{"compound": "Sb2S2Te", "system": "2D sheet, 2L, parallel, top-layer S over bottom-layer Sb", "method": "LDA", "calculated bandgap [eV]": 0.96}
{"compound": "MgMnMo2O8", "space_group": "P2", "system": "1/1 superlattice", "method": "PBEsol", "remark": "doubtful", "electron effective mass [m₀]": 1.94}
{"compound": "ScGaNb2O8", "space_group": "P2", "system": "1/1 superlattice", "method": "LDA", "calculated bandgap [eV]": 2.99}
{"compound": "B1 PbSe", "method": "evGW0@r2SCAN", "calculated bandgap [eV]": 0.58, "experimental value": "band gap 0.26 eV (295 K, optical absorption edge)"}
{"compound": "In3GaTe2S2", "space_group": "Pm", "method": "PBEsol+D3", "remark": "doubtful: it includes the strain energy of another functional's geometry", "formation energy from the elements [eV atom⁻¹]": -0.42}
{"compound": "BaPdRuGe2", "space_group": "I-4m2", "method": "PBEsol", "reflectance (589 nm) [%]": 49.21, "real refractive index (589 nm)": 2.930, "extinction coefficient k at 589 nm": 2.762, "real refractive index (193 nm)": 1.784, "extinction coefficient k at 193 nm": 1.675}
{"compound": "C49 ZrSi2", "method": "r²SCAN", "theoretical density [g/cm³]": 4.870, "avg. NN distance rNN [Å]": 2.570, "lattice parameter along the a axis [Å]": 3.688, "b-axis lattice constant [Å]": 14.87, "cell parameter along the c axis [Å]": 3.665, "average bond length from Zr to its 10 closest atoms [Å]": 2.814, "experimental value": "density 4880 kg/m³ (orthorhombic), a = 3.698, b = 14.761, c = 3.665 Å (X-ray powder diffraction, on the paper's own axes)"}
{"compound": "LiNbO3-type MgTiO3", "method": "r2SCAN50", "calculated bandgap [eV]": 8.54, "experimental value": "MgTiO3 (geikielite, R-3): band gap 3.7 eV"}
{"compound": "VCuIn", "space_group": "P4/nmm", "method": "optB88-vdW", "remark": "doubtful: it includes the strain energy of another functional's geometry", "formation energy from the elements [eV atom⁻¹]": 0.11}
{"compound": "CuAgAs2S2", "space_group": "Pmc2_1", "system": "1/1 superlattice", "method": "PET-OMAD-S (machine-learned potential)", "average volume per atom [Å³/atom]": 20.8}
{"compound": "CrW3", "space_group": "Immm", "method": "SevenNet-0 (machine-learned potential)", "Debye temperature from elastic wave velocities [K]": 219.7}
{"compound": "SrY2S4", "space_group": "P2/m", "method": "HSE06", "calculated bandgap [eV]": 2.55, "experimental value": "SrY2S4 (orthorhombic, Pnma): band gap 3.1 eV"}
{"compound": "C15 TaV2", "space_group": "Fd-3m", "method": "LDA", "density of states within about 0.4 eV of the Fermi energy [states/eV per atom]": 1.214}
{"compound": "Zn2SiGeP2Sb2", "space_group": "P1", "system": "2/2 superlattice", "method": "PBEsol", "formation energy from the elements [eV atom⁻¹]": -0.08}
{"compound": "ReWTe4", "space_group": "P-3m1", "system": "2 + 2 superlattice", "method": "rev-vdW-DF2", "formation energy from the elements [eV atom⁻¹]": 0.09}
{"compound": "SrCaGe2N2", "space_group": "P21/m", "system": "2 + 2 superlattice", "method": "r²SCAN", "bulk modulus K [GPa]": 78}
{"compound": "HfTiCr4", "space_group": "Pmma", "system": "2/2 superlattice", "method": "MS-B86bl", "formation energy from the elements [eV atom⁻¹]": 0.02}
{"compound": "BiInAsP", "space_group": "R3m", "system": "4 + 4 superlattice", "method": "PET-OMAD-S (machine-learned potential)", "formation energy from the elements [eV atom⁻¹]": 0.07}
{"compound": "BaGa3Al", "space_group": "I4mm", "method": "PBEsol", "average volume per atom [Å³/atom]": 22.3}
{"compound": "Y2Co3RuSi4", "space_group": "P-4m2", "method": "AM05", "remark": "doubtful: it includes the strain energy of another functional's geometry", "formation energy from the elements [eV atom⁻¹]": -0.91}
{"compound": "α-CuInSe2", "method": "r²SCAN", "average volume per atom [Å³/atom]": 24.6, "experimental value": "volume 24.24 Å³/atom (diffraction)"}
{"compound": "Li2MnBr4", "space_group": "Cmmm", "method": "EV93", "net spin moment [μB per atom]": 0.71}
{"compound": "TaAs", "space_group": "I4_1md", "method": "PET-OMat-S (machine-learned potential)", "average volume per atom [Å³/atom]": 17.6}
{"compound": "Ga2In2PAs3", "space_group": "Pmm2", "method": "TASK", "mh* (harmonic average over directions) [m₀]": 0.144}
{"compound": "InSnCu2", "space_group": "P-6m2", "system": "3/3 superlattice", "method": "optPBE-vdW", "remark": "doubtful: it includes the strain energy of another functional's geometry", "formation energy from the elements [eV atom⁻¹]": 0.03}
{"compound": "MgZr2", "space_group": "R-3m", "method": "PBEsol", "formation energy from the elements [eV atom⁻¹]": 0.04}
{"compound": "BaZnO2", "space_group": "R-3m", "method": "r²SCAN", "average volume per atom [Å³/atom]": 22.2, "experimental value": "BaZnO2 (P3121): volume 17.00 Å³/atom (diffraction)"}
{"compound": "BaSrO8", "space_group": "P2/m", "system": "1 + 1 superlattice", "method": "PBEsol", "calculated bandgap [eV]": 0.00}
{"compound": "FeAuGa2", "space_group": "Pmma", "method": "PBEsol", "net spin moment [μB per atom]": 0.25}
{"compound": "Li3AgH4Se2S2", "space_group": "P2", "system": "2/2 superlattice", "method": "HSEsol", "remark": "doubtful", "mh* (harmonic average over directions) [m₀]": 0.828}
{"compound": "Tl2Ag2SeS", "space_group": "P2_1/m", "system": "2/2 superlattice", "method": "r²SCAN", "average volume per atom [Å³/atom]": 24.9}
{"compound": "Pb2Sb2O4ICl", "space_group": "Amm2", "method": "PBEsol", "calculated bandgap [eV]": 1.64}